1. TmPO4 [I41/amd]: r2SCAN (remark: the highest polar mode's) TO phonon at Γ 1066 cm⁻¹
2. PbVO3Cl [Pnma]: BEEF-vdW calculated least direct gap 2.43 eV; vs experiment: band gap = 2.25 eV (powder, diffuse reflectance)
3. cubic CrN: vdW-DF3-opt2 (remark: in the listed cell's axes, as a mean over any domains of the calculated Pmmn structure) elastic constant C11 579 GPa, elastic constant C12 111 GPa, elastic constant C13 111 GPa, elastic constant C33 579 GPa, elastic constant C44 118 GPa, elastic constant C66 118 GPa; vs experiment: CrN (Fm-3m): C11 = 540 GPa (film, X-ray diffraction strain analysis of a polycrystalline coating)
4. δ′-LiAl3: PBE elastic constant C33 131 GPa, elastic constant C44 38.9 GPa, elastic constant C66 38.9 GPa